First-principles data

Formula; Symmetry; Case; Functional; Remark; Result; measured
GaInNSb; #156; -; LAK; -; D(E) averaged from about 0.2 eV below to about 0.2 eV above EF 0.177 states/eV per atom; -
CdMg6Se2Te5; R3m; -; GGA-PBE; -; average volume per atom 32.4 A^3/atom; -
trigonal Te; #152; under biaxial strain of -0.8% in the (0001) plane; PBE+D3; -; average volume per atom 33.4 A^3/atom; unstrained Te (P3121): volume 33.99 Å³/atom (diffraction)
Hf2LaKO6; #123; -; PW91; -; average volume per atom 14.1 A^3/atom; -
Sb2S3; #166; -1.5% equibiaxial strain in (0001), other strain components zero; PBE+D3; doubtful: it includes the strain energy of another functional's geometry; strain energy 12.11 meV atom⁻¹; -
wurtzite ZnS; #186; -; GLLB-SC; -; calculated band gap 3.81 eV; band gap 3.91 eV (2H, 2 K, gap at Gamma)
Mn2MgK3F9; #123; -; r²SCAN; -; highest spin moment of any atom 4.620 Bohr magnetons; -
W2Se3Te; #31; -; LDA; -; reciprocal of the direction-averaged inverse hole effective mass 0.917 m_0; -